DFT results

Formula	Space group	System	Functional	Remark	Result	experiment
the gas-phase dissociation C2H3F → CHF=CH + H	-	parent molecule: fluoroethylene	ωB97M-V//ωB97X-D3(BJ)	not checked against measurements	bond dissociation energy at 0 K 4.91 eV	-
rutile TiO2 with 4 Hf for Ti in 8 formula units	-	one quasi-random cell, stress-free, space group Cm	HSE06 on r2SCAN+rVV10 geometries	not checked against measurements	calculated band gap 3.99 eV	-
reaction Rh(acac)(cod)* → Rh(cyclo[CH2CH2CHCHCH2CHCHCH])(acac)* + H* on Rh(111) precovered with 5.7 NH per nm²	-	1.57 nm² cell, acac: acetylacetonate, cod: 1,5-cyclooctadiene	optB88-vdW//rev-vdW-DF2	the same calculation in rev-vdW-DF2 missed its lab check on clean surfaces' barriers; it binds differently on the clean surface	energy of the transition state less that on the clean surface, both relative to the gas 2.20 eV	-
an N dangling bond (backed by three Ga) near the interface of SiO2 on the polar faces of GaN	-	1.0 Å into the GaN from interface 2, the N face, (000-1), of GaN against SiO2, total charge 0, reaction: N• + H2 → N-H + H	r2SCAN	one path at one site in one model; the products have a lower arrangement; not checked against measurements	reverse barrier 0.91 eV	-
amorphous 10:1:1 indium-gallium-zinc oxide	-	O atom (neighbours Zn at 2.04 Å (which has 5 O), In at 2.08 Å (5 O), In at 2.09 Å (6 O)), defect-free, quenched sample 3, rearranged to a lower form, 1 eV broadening, energy scale calibrated to ZnO's measured peak	r2SCAN with a full core hole	such values missed their lab check; a learned potential made the glass	onset of the O K-edge absorption (where the cross-section reaches 0.25 Mb) 530.92 eV; centroid of the O K-edge absorption (over 528 to 548 eV) 538.24 eV; peak energy of the O K-edge absorption (1st of 3 peaks) 532.4 eV; peak energy of the O K-edge absorption (2nd of 3 peaks) 536.2 eV; peak energy of the O K-edge absorption (3rd of 3 peaks) 538.2 eV	-
dissociative attachment of a free electron to OsO4 (gas phase, products OsO3⁻ and O)	-	-	r2SCAN-D4//ωB97X-D3(BJ)	not checked against measurements	thermochemical threshold energy at 0 K 2.72 eV	-
gas-phase reaction Al(CH3CH(CH3)O)(CH3)2 + SiH(NH2)3 → AlH(CH3CH(CH3)O)(CH3) + Si(CH3)(NH2)3	-	second reactant: a molecular model of a hydride on nitride; surface modeled: silicon nitride	ωB97X-D3(BJ)	another of the model's groups binds in the highest saddle, which may lie too low	activation entropy at 298 K and 1 bar (from separated reactants, singlet path) -236.8 J/(mol K); zero-point contribution to the activation enthalpy (from separated reactants, singlet path) 14.1 kJ/mol	-
*Al(C2H5)2Cl → *Al(C2H5)2 + *Cl on the Al/Rh-terminated RhAl(110) facet	-	-	RPBE//rev-vdW-DF2	this method puts whole depositions too far uphill	reaction energy (each species adsorbed separately) 0.08 eV	-
Li2AgIn	F-43m	-	r2SCAN	-	lattice constant a 6.545 Å	a = 6.572 Å (diffraction)
H-saturated Ge(100)-2×1 (two H per dimer, one on each Ge)	-	band of the rock of CH3 bonded to N (the highest in wavenumber of 3 such; one mode per cell) at the reacting site after the step Ge-H* + SiMe3(NMe2) → Ge-NMe2* + SiHMe3, 1.3 nm² cell	rev-vdW-DF2	the product may have lower forms	harmonic wavenumber 1214 cm-1	-
amorphous In-Ga-Zn oxide (In:Ga:Zn = 1:1:4)	-	O atom (bonded to 4 Zn; 3.37 Å from the defect) at interstitial H (charge -1; as a hydroxyl; nearest metals Zn at 2.5 Å, Zn at 2.5 Å, Zn at 2.5 Å, Zn at 2.6 Å and Zn at 3.1 Å)	HSE06 on r2SCAN geometries	such values missed their lab check; a learned potential made the glass; metals trap two of the electrons, and in HSE06 such forms are almost never as stable as charge +1; the sign means little, as η is near 1	quadrupole coupling C_Q of ¹⁷O 2.47 MHz	-
interstitial O in amorphous In-Ga-Zn oxide (In:Ga:Zn = 1:1:2)	-	at a site where it rests at charge 0 as a peroxide ion, with O bonded to Ga at 1.94 Å, Zn at 1.98 Å, Zn at 2.24 Å, and O bonded to Zn at 2.09 Å, Zn at 2.22 Å	DD-PBE0	a learned potential made the glass; not checked against measurements, and a related check on crystals missed; a single hole may be bound too weakly; one site in one model	transition level below conduction band (0/-1) 1.06 eV; transition level below conduction band (-1/-2) 2.00 eV; transition level above valence band (0/-1) 2.39 eV; transition level above valence band (-1/-2) 1.45 eV	-
the product complex of the gas-phase ligand exchange Ti(N(CH3)2)3Cp + AlH3 → TiH(N(CH3)2)2Cp + AlH2(N(CH3)2)	-	singlet	PBE0-D3(BJ)//ωB97X-D3(BJ)	not checked against measurements	enthalpy at 298 K relative to the separated reactants -158.8 kJ/mol	-
Ni adlayer on the Si-terminated NiSi2(111) surface	-	1.15 nm² cell	RPBE//rev-vdW-DF2	not checked against measurements; the surface itself rearranges; may be far too high, as forms that rebuild the surface were set aside	mean formation energy per adsorbate (23.4 per nm², against Ni(s)) -0.07 eV	-
[WO2F2(OH)(H2O)]⁻(aq)	-	distorted octahedral, singlet	ωB97M-V/SMD//B3LYP-D4 with no outer waters	-	lowest Wiberg bond order from W to F 0.45; highest Wiberg bond order from W to F 0.56; lowest Wiberg bond order from W to oxo 1.60; highest Wiberg bond order from W to oxo 1.63; Wiberg bond order from W to hydroxide 0.75; Wiberg bond order from W to water 0.17	-
reaction Mo(acac)* → Mo* + acac* on Mo(111)	-	acac: acetylacetonate	optB88-vdW//rev-vdW-DF2	the same calculation in rev-vdW-DF2 missed its lab check; the barrier may be too low, as DFT didn't follow the whole path; an earlier saddle may be higher; the saddle is mainly another motion than the bond's breaking	activation barrier from the adsorbed reactant 0.89 eV	-